DFT results

When KAl3(SO4)2(OH)6 in R-3m is calculated with r2SCAN, Reuss's bound, as under hydrostatic pressure, the B_0 is 57 GPa.

In experiments on Ba2TbNbO6 (I4/m), the volume is 15.19 Å³/atom (diffraction). When Ba2TbNbO6 in I4/m is calculated with r2SCAN+rVV10, the volume is 15.1 Å³/atom.

When ScOs2 in No. 194 is calculated with PET-MAD (a learned potential that was trained on r2SCAN), at its own relaxed structure and not DFT's, the volume is 16.5 Å³/atom.

In experiments on CrBr3 (R-3), the saturation moment per atom is 0.75 μB (BiI3 type, saturation magnetization, easy axis c). We ran r2SCAN+U+rVV10 on CrBr3 (chromium(III) bromide) in No. 148 and found that its magnetization M is 0.75 μB/atom.

We ran DFT-HSE06 on Ti2InC in No. 194 and found that its G_iso is 113 GPa, its isotropic modulus of elasticity E is 268 GPa, its isotropic Poisson's ratio is 0.189, its second-order elastic constant C11 is 325 GPa, its second-order elastic constant C12 is 73.4 GPa and its second-order elastic constant C13 is 56.2 GPa.

As measured, PbSe (Fm-3m) has an electronic permittivity of 22.9 (NaCl type, 300 K). When B1 lead(II) selenide is calculated with BLYP, the high-frequency dielectric constant is 17.9.

As measured, MgAg (Pm-3m) has a = 3.31 Å (β', powder, 295 K, slightly Ag-rich, 17.34 wt% Mg, X-ray diffraction). When B2 MgAg is calculated with DFT-HSE06, the cell length a is 3.329 Å.

We ran vdW-DF-cx on tetragonal sodium thiophosphate in No. 114 and found that its formation energy from the elements is -0.94 eV atom⁻¹.

When BaLa2In2S7 in No. 55 (structure relaxed at the r²SCAN level) is calculated with DD-r2SCANH with spin-orbit coupling, the computed electronic band gap is 2.63 eV.

When CoF2 (P42/mnm) is measured, the formation enthalpy is -692 kJ/mol, or -2.391 eV/atom (single crystal, 298 K). When rutile-type cobalt fluoride is calculated with DFT-PBEsol, the formation energy from the elements is -1.63 eV atom⁻¹.

We ran HSEsol on Sr2CuO2Br2 in I4/mmm (remark: of the electrons alone, at long wavelengths) and found that its refractive index n is 1.99 and its Δn is 0.142.

We ran revTPSS on BaLa2In2Se7 in No. 55 and found that its formation energy from the elements is -1.54 eV atom⁻¹.

As measured, LaGaO3 (Pnma) has a = 3.875 Å (perovskite, on the paper's own axes). When orthorhombic LaGaO3 in Pnma is calculated with B3LYP, the cell length a is 5.583 Å, the lattice constant b is 7.871 Å and the lattice constant c is 5.557 Å.

When BaEr2ZnO5 in No. 62 is calculated with DFT-r2SCAN (remark: 4f levels left out), the computed E_g (direct) is 3.66 eV.

We ran r2SCAN0 on Ba2CuTeO6 in No. 12 (structure relaxed at the r²SCAN level) and found that its computed electronic band gap is 4.90 eV.

When ZrC (Fm-3m) is measured, the volume is 12.98 Å³/atom (298 K, diffraction). When cubic zirconium monocarbide is calculated with RPBE, the volume is 13.2 Å³/atom.

Experimentally, Cu12Sb4S13 (I-43m) has a = 10.327 Å (tetrahedrite). We ran rVV10 on tetrahedrite Cu12Sb4S13 and found that its cell length a is 10.449 Å.

Experiment gives MnFe2O4 (Fd-3m) an ordered moment of 4.6 μB (spinel, powder, for Mn, 4.2 K, mean over tetrahedral A site, about 81% Mn, rest Fe, neutron diffraction) and an ordered moment of 3.78 μB (spinel, for Fe, 300 K, octahedral B site, neutron diffraction). We ran r2SCAN+D4 on jacobsite (Mn ferrite) and found that its Mn spin magnetic moment m_s is 3.67 μ_B and its Fe spin magnetic moment m_s is 3.86 μ_B.

Experiment gives RbTiO(AsO4) (Pna21) a refractive index of 1.8363 (single crystal, at 632.8 nm, middle principal value, 293 K) and a size of the birefringence of 0.0782 (at 1064 nm). When RbTiO(AsO4) (rubidium titanyl arsenate) in No. 33 is calculated with DFT (LDA) (remark: of the electrons alone, at long wavelengths), the refractive index n is 1.98 and the Δn is 0.132.

We ran RPBE on RbCuZrS3 in Cmcm and found that its volume is 24.4 Å³/atom.

When CsOH in Cmc21 is calculated with PET-OMATPES (a learned potential that was trained on r2SCAN), at its own relaxed structure and not DFT's, the volume is 18.5 Å³/atom.

In the lab, ScF3 (Pm-3m) shows a formation enthalpy of -1648 kJ/mol (298 K). When ScF3 in Pm-3m is calculated with vdW-DF3-opt2, the formation energy from the elements is -4.09 eV atom⁻¹.

We ran HSEsol on Mn2Mo3O8 in P63mc and found that its magnetization M is 0.00 μB/atom.

In the lab, Ag3CuS2 (I41/amd) shows a volume of 18.41 Å³/atom (diffraction). When Ag3CuS2 in I41/amd is calculated with revPBE+D3, the volume is 16.8 Å³/atom.